DFT results

HfCuCsS3 in Cmcm was studied in HSE06, where its calculated least direct gap equals 1.67 eV. Measurements on it find a band gap of 1.7 eV (powder, diffuse reflectance).